First-principles data

| Crystal | Symmetry | System | measured | Method | Remark | Result |
|---|---|---|---|---|---|---|
| matlockite-type BiOBr | - | two-dimensional (2D) nanosheet, 1 layer | bulk BiOBr (P4/nmm): band gap 2.83 eV (powder, diffuse reflectance) | PBEsol+D3 | - | calculated electronic band gap 2.26 eV |
| FeCoB₂ | P2₁/m, No. 11 | (010) slab, 6.0 Å film | - | DFT-PBE | - | nearest-neighbor distance averaged over all atoms 1.924 Å; film thickness (nucleus to nucleus) 4.431 Å; shortest interatomic distance 1.774 Å |
| orthorhombic Sb₂Se₃ | - | two-dimensional (2D) nanosheet, 1 layer | - | r2SCAN+D3(BJ) | doubtful | hole effective mass mh* harmonically averaged over directions 0.588 m_0 |
| cubic CsPbCl₃ | - | - | - | rSCAN | doubtful: it includes the strain energy of another functional's geometry | formation energy -1.74 eV atom⁻¹ |
| Sb₄Se₃Te₃ | C2/m, No. 12 | (010) slab, 6.2 Å film | - | DFT-PBEsol | - | nearest-neighbor distance averaged over all atoms 2.748 Å; film thickness (nucleus to nucleus) 4.442 Å; shortest interatomic distance 2.587 Å |
| A15 Nb₃Sn | - | neutral Sn_Nb, 32-atom cell, Nb-rich | - | DFT (r2SCAN) | - | defect formation enthalpy ΔHf 1.29 eV |
| MgCd2C3N6 | C2/m | (010) surface, 10.3 Å film | - | DFT (LDA) | - | ionization potential 5.34 eV |
| NbMoS₂Se₂ | P-6m2, No. 187 | - | - | DFT (LDA) | doubtful | N(E) within ~0.4 eV of EF 0.417 states/eV per atom |
| wurtzite CdTe | P6₃mc, No. 186 | (10-10) slab, 16.2 Å film | CdTe (phase not stated): ionisation energy 5.78 eV (p-type, quoted as hole affinity) | DFT (LDA) | - | ionization potential 5.50 eV |
| In₂GaAlP₄ | Cm, No. 8 | neutral V_P (site 5 of 8), 32-atom cell | - | DFT (LDA) | doubtful | net spin magnetic moment per cell 0.002 Bohr magnetons; largest local magnetic moment (spin contribution) 0.000 Bohr magnetons |
| Ta₂WMoAl₁₂ | Pmmm, No. 47 | neutral Oᵢ, 32-atom cell | - | DFT-PBEsol | - | greatest distance moved by any host atom 0.249 Å |
| TiAl3-type TaPd₃ | - | (100) slab, 7.9 Å film | - | DFT-PBE | - | surface formation energy 2.08 J/m² |
| AlInO3 | P63/mmc | (10-10) surface, 11.4 Å film | - | HSE06@PBE | - | calculated electronic band gap 2.96 eV |
| D023 HfAl₃ | I4/mmm, No. 139 | (100) slab, 4.0 Å film | - | DFT-PBE | - | nearest-neighbor distance averaged over all atoms 2.709 Å; film thickness (nucleus to nucleus) 2.871 Å; shortest interatomic distance 2.589 Å |
| MgSiO₃ | C2/m, No. 12 | (100) slab, 5.2 Å film | bulk MgSiO3 (enstatite, Pbca): band gap 8.8 eV (300 K, normal-incidence specular reflectance) | HSE06@PBE | - | calculated electronic band gap 4.74 eV |
| KLaTi2O6 | Cm | - | - | DFT-PBE | - | unit cell dimension a 5.606 Å; length of lattice vector b 5.585 Å; cell length c 7.856 Å |
| InAlSb2 | P-4m2 | - | - | PET-MAD-S 1.6+D3(BJ) (machine-learned potential) | - | compression modulus 48 GPa |
| hexagonal-diamond Ge | - | (10-10) slab, 6.9 Å film, hydrogen-capped | - | DFT-PBE | - | conduction band minimum below the vacuum level 3.00 eV |
| CdCl2 | R-3m | sheet, 1 layer | - | rSCAN | - | conduction band minimum below the vacuum level 3.88 eV |
| ζ-Nb₄C₃ | - | - | - | DFT-PBEsol | - | V/N 12.2 Å3/atom |
| Zn₂GeP₂Cl₂ | C2, No. 5 | - | - | PBE+D3(BJ) | - | unit cell dimension a 7.605 Å; length of lattice vector b 10.58 Å; cell length c 5.351 Å; density 3.586 g/cm^3; nearest-neighbor distance averaged over all atoms 2.315 Å; conventional unit cell angle β 133.7 deg |
| ZrTiCoSi₂ | I-4m2, No. 119 | neutral Co_Si, 25-atom cell | - | DFT-PBEsol | - | N(E) within ~0.4 eV of EF 0.752 states/eV per atom |
| zinc-blende SiC | - | (110) slab, 6.2 Å film, hydrogen-capped | bulk SiC (cubic, F-43m): smallest direct gap 6.0 eV (300 K) | PBE0@PBE | - | calculated Eg^dir 4.088 eV |
| AuGa | Pnma | (100) surface, 15.5 Å film | - | DFT (LDA) | - | N(E) within ~0.2 eV of EF 0.335 states/eV per atom |
| zinc-blende InP | F-43m, No. 216 | - | a = 5.869 Å (zincblende, table headed low temperature), density 4787 kg/m³ (cubic -43m) | DFT-PBE | - | unit cell dimension a 5.959 Å; density 4.577 g/cm^3; nearest-neighbor distance averaged over all atoms 2.580 Å; shortest interatomic distance 2.580 Å |
| Ge3Si | R3m | (11-20) surface, 5.9 Å film, hydrogen-capped | - | DFT (LDA) | - | ionization potential 4.74 eV |
| Nb₂CN | P-3m1, No. 164 | (10-10) slab, 10.4 Å film | - | DFT-PBEsol | - | nearest-neighbor distance averaged over all atoms 2.153 Å; film thickness (nucleus to nucleus) 9.050 Å; shortest interatomic distance 2.105 Å |
| SrAl2Si2 | P-3m1 | - | - | DFT-PBE | - | N(E) within ~0.2 eV of EF 0.132 states/eV per atom |
| Sb₄S₃Te₃ | P1, No. 1 | Bi_Te (site 3 of 3), 1 in 9 | - | PET-OMat-S (machine-learned potential) | doubtful: it includes the strain energy of another functional's geometry | substitution energy 0.52 eV |
| ScGaN2 | P3m1 | - | - | DFT-PBE | - | V/N 13.2 Å3/atom |
| Na₅LiC₆ | Imm2, No. 44 | (010) slab, 6.1 Å film | - | PET-OMat-S (machine-learned potential) | - | surface formation energy 0.40 J/m² |
| Ga₂PSb | I-42d, No. 122 | - | - | DFT-PBEsol | doubtful | average ε∞ 14.35; orientationally averaged refractive index in the long-wavelength limit 3.788 |